{"formula": "Ba₂PbTiO₆", "sg": "P4/mmm", "case": "8 GPa", "xc": "r²SCAN", "calculated band gap [eV]": 0.71}
{"formula": "Cd2SnGeO6", "sg": "R3", "xc": "LAK", "remark": "doubtful: it includes the strain energy of another functional's geometry", "energy of formation [eV per atom]": -1.69}
{"formula": "B1 barium sulphide", "xc": "PW91", "energy of formation [eV per atom]": -2.15, "observed": "formation enthalpy = -465 kJ/mol (293 K)"}
{"formula": "Ti₃C₂Ge", "sg": "P6₃/mmc", "case": "(0001) plane strained biaxially by -1.6%", "xc": "PET-OMAD-S (machine-learned potential)", "energy relative to the unstrained cell [meV/atom]": 7.331, "mean in-plane stress, positive in tension [GPa]": -6.274}
{"formula": "BaSr2Cl6", "sg": "P-6", "case": "-4.5% biaxial strain in the (0001) plane", "xc": "r²SCAN", "energy relative to the unstrained cell [meV/atom]": 28.16, "mean in-plane stress, positive in tension [GPa]": -3.878}
{"formula": "PtFe₅", "sg": "P3̄m1", "case": "same cell size and shape as PtCu₅", "xc": "revPBE", "density of states within about 0.2 eV of the Fermi level [states/eV per atom]": 1.056, "spin polarisation near the Fermi level [%]": -54.45, "largest spin moment on one atom [μB]": 2.774}
{"formula": "Sc₂InN₃", "sg": "P4/mmm", "xc": "GGA-PBEsol", "bulk modulus [GPa]": 200}
{"formula": "InGaSbAs", "sg": "R3m", "xc": "GGA-PBE", "density of states within about 0.2 eV of the Fermi level [states/eV per atom]": 0.122}
{"formula": "YFeO3", "sg": "Pm-3m", "xc": "PBE+U", "calculated band gap [eV]": 0.27, "observed": "YFeO3 (Pnma): band gap = 2.58 eV"}
{"formula": "Co₃Ni₂Si₁₀", "sg": "C2/m", "xc": "MACE-MPA-0 (machine-learned potential)", "bulk modulus [GPa]": 191}
{"formula": "MoVS₃Te", "sg": "P3m1", "case": "(0001) plane strained biaxially by +1.2%", "xc": "PBE+D3(BJ)", "lattice constant a [Å]": 3.279, "lattice constant c [Å]": 11.99, "density [g/cm³]": 5.511, "mean distance to the nearest neighbour [Å]": 2.440, "shortest distance from Te to its first shell of neighbours [Å]": 2.712, "longest distance from Te to its first shell of neighbours [Å]": 2.712}
{"formula": "SnO₂ (stannic oxide)", "sg": "P6₂22", "xc": "GGA-PBEsol", "remark": "doubtful", "hole mass (harmonic mean over directions) [m_e]": 6.417}
{"formula": "Ru4Pt2NiAl7", "sg": "P4mm", "xc": "r²SCAN", "volume [Å³ per atom]": 13.3}
{"formula": "ScInSn", "sg": "F4̄3m", "xc": "r²SCAN", "remark": "doubtful: the cell is unstable against strain in DFT", "elastic constant C11 [GPa]": 29.70, "elastic constant C12 [GPa]": 57.97, "elastic constant C44 [GPa]": -31.31}
{"formula": "Ti2RuCu", "sg": "P4mm", "xc": "GGA-PBEsol", "remark": "without LO-TO splitting", "top optical phonon [cm⁻¹]": 306}
{"formula": "Ba₂NiCo₂O₆", "sg": "R3̄m", "xc": "r²SCAN", "largest spin moment on one atom [μB]": 2.750}
{"formula": "Sc₄In₃N₇", "sg": "R3̄m", "case": "ordered R3̄m structure with 29% unlike-atom pairs", "xc": "r²SCAN", "calculated smallest direct gap [eV]": 2.037}
{"formula": "Y2InN3", "sg": "Immm", "xc": "PET-OMat-S+D3(BJ) (machine-learned potential)", "volume [Å³ per atom]": 13.9}
{"formula": "RuRh₂Ni", "sg": "P3m1", "case": "same cell size and shape as RuCo₂Ni", "xc": "r²SCAN", "calculated band gap [eV]": 0.00}
{"formula": "In₆P₃As₂Sb", "sg": "P4̄m2", "case": "6 GPa", "xc": "GGA-PBEsol", "remark": "doubtful: the gap is so narrow that the bands may be inverted", "mean electron mass [electron masses]": 0.03}
{"formula": "ZrTi₃O₈", "sg": "P4̄m2", "case": "12 GPa", "xc": "GGA-PBE", "lattice constant a [Å]": 3.816, "lattice constant c [Å]": 9.598, "density [g/cm³]": 4.311, "mean distance to the nearest neighbour [Å]": 1.945}
{"formula": "Ba₈Sb₄OH₂", "sg": "I4/mmm", "xc": "HSE03", "calculated band gap [eV]": 0.96}
{"formula": "TiSi2O6", "sg": "C222", "case": "-1.5% biaxial strain in the (001) plane", "xc": "r²SCAN", "hole mass (harmonic mean over directions) [m_e]": 1.991, "energy relative to the unstrained cell [meV/atom]": 2.683, "mean in-plane stress, positive in tension [GPa]": -1.724}
{"formula": "ScTaAs₂Cl₂", "sg": "P2/m", "xc": "GGA-PBE", "density of states within about 0.2 eV of the Fermi level [states/eV per atom]": 0.398}
{"formula": "CuSn3O4", "sg": "P4mm", "case": "+3% biaxial strain in the (001) plane, other dimensions held", "xc": "vdW-DF-cx", "density of states within about 0.2 eV of the Fermi level [states/eV per atom]": 0.265, "energy relative to the unstrained cell [meV/atom]": 18.27, "mean in-plane stress, positive in tension [GPa]": 5.474}
{"formula": "scheelite zirconium orthogermanate", "xc": "DFT-LDA", "remark": "doubtful", "hole mass (harmonic mean over directions) [m_e]": 1.458}
{"formula": "SnGe₃", "sg": "P4̄m2", "case": "(100) plane strained biaxially by +2%", "xc": "GFN1-xTB (tight binding)", "energy relative to the unstrained cell [meV/atom]": 7.231, "mean in-plane stress, positive in tension [GPa]": 2.134}
{"formula": "Na₃VO₄ (trisodium vanadate)", "sg": "I4̄2m", "case": "same cell size and shape as Ag₃VO₄", "xc": "GGA-PBE", "mean electron mass [electron masses]": 2.50}
{"formula": "zincblende boron monophosphide", "xc": "GW (G₀W₀@PBE)", "calculated band gap [eV]": 1.98, "observed": "band gap = 2.1 eV (zincblende, 300 K)"}
{"formula": "epsilon-NbN", "sg": "P63/mmc", "xc": "r²SCAN", "lattice constant a [Å]": 2.991, "lattice constant c [Å]": 11.18, "density [g/cm³]": 8.199, "mean distance to the nearest neighbour [Å]": 2.211, "observed": "a = 2.96, c = 11.25 Å (hexagonal epsilon, powder, 300 K, synchrotron angle-dispersive XRD refinement); NbN (δ, cubic, B1 (rock-salt), Fm-3m): density = 8.47 g/cm³ (calculated from X-ray lattice constants)"}
{"formula": "GeSi₃", "sg": "P4̄m2", "case": "(100) plane strained biaxially by +1.2%", "xc": "GGA-PBE", "remark": "without LO-TO splitting", "top optical phonon [cm⁻¹]": 472, "observed": "Si0.75Ge0.25 (diamond-type random alloy, Fd-3m): highest zone-centre phonon = 502 cm⁻¹ (film, 300 K, Raman scattering)"}
{"formula": "L10 PdZn", "case": "+0.8% axial strain in the [001] direction", "xc": "GGA-PBE", "remark": "without LO-TO splitting", "top optical phonon [cm⁻¹]": 176}